Within r2SCAN meta-GGA, Ca₆Mg₅Ag (#65) is found to have a shear modulus of elasticity of 14.7 GPa, an E-modulus of 37.6 GPa, a Poisson ratio of 0.27, a volumetric mass density of 2.15 g/cm³, a K of 27.8 GPa and a universal anisotropy of 2.8.
C₁₈H₁₀CuN₄O₄ (#2) was studied in r2SCAN+rVV10, where its shear modulus of elasticity equals 8.4 GPa, its E-modulus equals 22.3 GPa, its Poisson ratio equals 0.32, its volumetric mass density equals 1.87 g/cm³, its K equals 18.6 GPa and its universal anisotropy equals 8.0.
Ba₂Ag₄InSn₃ (#115) was studied in r2SCAN meta-GGA, where its shear modulus of elasticity equals 21.0 GPa, its E-modulus equals 55.6 GPa, its Poisson ratio equals 0.33, its volumetric mass density equals 7.28 g/cm³, its K equals 52.9 GPa and its universal anisotropy equals 0.37.
CaZnCoF6 (P-31c) was studied in r2SCAN+U, where its shear modulus of elasticity equals 31.3 GPa, its E-modulus equals 83.6 GPa, its Poisson ratio equals 0.33, its volumetric mass density equals 3.95 g/cm³, its K equals 81.2 GPa and its universal anisotropy equals 0.99.
Within r2SCAN meta-GGA, RbInMo2O8 (P-3m1) is found to have a shear modulus of elasticity of 17.7 GPa, an E-modulus of 45.0 GPa, a Poisson ratio of 0.27, a volumetric mass density of 3.83 g/cm³, a K of 27.0 GPa and a universal anisotropy of 1.2.
Within r2SCAN meta-GGA, Hf₂Pd₂Zn₃ (#12) is found to have a shear modulus of elasticity of 58.8 GPa, an E-modulus of 155 GPa, a Poisson ratio of 0.32, a volumetric mass density of 11 g/cm³, a K of 142 GPa and a universal anisotropy of 0.25.
Within r2SCAN meta-GGA, MgZr4In (Cmmm) is found to have a shear modulus of elasticity of 31.6 GPa, an E-modulus of 84.0 GPa, a Poisson ratio of 0.33, a volumetric mass density of 6.16 g/cm³, a K of 81.1 GPa and a universal anisotropy of 4.9.
Within r2SCAN meta-GGA, La₂MnSi₂ (#12) is found to have a shear modulus of elasticity of 44.4 GPa, an E-modulus of 108 GPa, a Poisson ratio of 0.22, a volumetric mass density of 5.41 g/cm³, a K of 63.6 GPa and a universal anisotropy of 0.59.
La2CoS (Cmcm) was studied in r2SCAN+rVV10, where its shear modulus of elasticity equals 30.8 GPa, its E-modulus equals 79.0 GPa, its Poisson ratio equals 0.28, its volumetric mass density equals 5.99 g/cm³, its K equals 58.4 GPa and its universal anisotropy equals 0.89.
Within r2SCAN meta-GGA, alpha-NaFeO2-type SrHfN₂ (#166) is found to have a shear modulus of elasticity of 123 GPa, an E-modulus of 297 GPa, a Poisson ratio of 0.20, a volumetric mass density of 8.56 g/cm³, a K of 168 GPa and a universal anisotropy of 0.10.
Within r2SCAN meta-GGA, YNbSi (#129) is found to have a shear modulus of elasticity of 54.7 GPa, an E-modulus of 140 GPa, a Poisson ratio of 0.28, a volumetric mass density of 5.57 g/cm³, a K of 106 GPa and a universal anisotropy of 2.9.
BaSrCu₂Sn₄ (#38) was studied in r2SCAN meta-GGA, where its shear modulus of elasticity equals 29.4 GPa, its E-modulus equals 74.2 GPa, its Poisson ratio equals 0.26, its volumetric mass density equals 6.49 g/cm³, its K equals 51.1 GPa and its universal anisotropy equals 0.40.
HfTaSn (I4/mmm) was studied in r2SCAN meta-GGA, where its shear modulus of elasticity equals 39.5 GPa, its E-modulus equals 108 GPa, its Poisson ratio equals 0.37, its volumetric mass density equals 12.7 g/cm³, its K equals 141 GPa and its universal anisotropy equals 9.8.
Rb2Sc2Bi2S (I4/mmm) was studied in r2SCAN+rVV10, where its shear modulus of elasticity equals 17.9 GPa, its E-modulus equals 44.9 GPa, its Poisson ratio equals 0.26, its volumetric mass density equals 5.17 g/cm³, its K equals 27.8 GPa and its universal anisotropy equals 3.6.
Within r2SCAN meta-GGA, TaRu₂P (#62) is found to have a shear modulus of elasticity of 147 GPa, an E-modulus of 375 GPa, a Poisson ratio of 0.27, a volumetric mass density of 12.3 g/cm³, a K of 276 GPa and a universal anisotropy of 0.25.
Within r2SCAN meta-GGA, NbCrGaC (P-3m1) is found to have a shear modulus of elasticity of 100 GPa, an E-modulus of 248 GPa, a Poisson ratio of 0.24, a volumetric mass density of 7.02 g/cm³, a K of 156 GPa and a universal anisotropy of 0.13.
Ni₆Zn₂CN (#123) was studied in r2SCAN meta-GGA, where its shear modulus of elasticity equals 68.7 GPa, its E-modulus equals 186 GPa, its Poisson ratio equals 0.36, its volumetric mass density equals 8.15 g/cm³, its K equals 215 GPa and its universal anisotropy equals 1.4.
delafossite copper aluminum dioxide (#166) was studied in r2SCAN meta-GGA, where its shear modulus of elasticity equals 88.6 GPa, its E-modulus equals 230 GPa, its Poisson ratio equals 0.30, its volumetric mass density equals 5.14 g/cm³, its K equals 181 GPa and its universal anisotropy equals 2.5. When it is measured, the density is 5.104 g/cm³ (rhombohedral, X-ray) and the bulk modulus is 200 GPa (high-pressure X-ray diffraction).
ScMg₄Rh₅ (#123) was studied in r2SCAN meta-GGA, where its shear modulus of elasticity equals 65.9 GPa, its E-modulus equals 169 GPa, its Poisson ratio equals 0.29, its volumetric mass density equals 7.22 g/cm³, its K equals 132 GPa and its universal anisotropy equals 0.06.
osmium trioxide difluoride (OsO₃F₂) (#14) was studied in r2SCAN+rVV10, where its shear modulus of elasticity equals 17.1 GPa, its E-modulus equals 41.3 GPa, its Poisson ratio equals 0.21, its volumetric mass density equals 6.02 g/cm³, its K equals 23.6 GPa and its universal anisotropy equals 0.56.
Within r2SCAN+U, Cr2UO6 (P-31m) is found to have a shear modulus of elasticity of 88.9 GPa, an E-modulus of 235 GPa, a Poisson ratio of 0.32, a volumetric mass density of 7.25 g/cm³, a K of 219 GPa and a universal anisotropy of 0.28. When Cr2UO6 (phase not stated) is measured, the density is 7.31 g/cm³ (calculated from X-ray cell, powder X-ray diffraction).
Within r2SCAN meta-GGA, lithium terbium polyphosphate (LiTbP₄O₁₂) (#15) is found to have a shear modulus of elasticity of 38.5 GPa, an E-modulus of 95.4 GPa, a Poisson ratio of 0.24, a volumetric mass density of 3.61 g/cm³, a K of 59.8 GPa and a universal anisotropy of 0.57.
Within r2SCAN meta-GGA, SrCaAg₃ (#63) is found to have a shear modulus of elasticity of 16.0 GPa, an E-modulus of 42.3 GPa, a Poisson ratio of 0.32, a volumetric mass density of 5.60 g/cm³, a K of 37.9 GPa and a universal anisotropy of 0.52.
HfZr₄Zn₃ (#123) was studied in r2SCAN meta-GGA, where its shear modulus of elasticity equals 47.1 GPa, its E-modulus equals 124 GPa, its Poisson ratio equals 0.31, its volumetric mass density equals 7.84 g/cm³, its K equals 110 GPa and its universal anisotropy equals 1.9.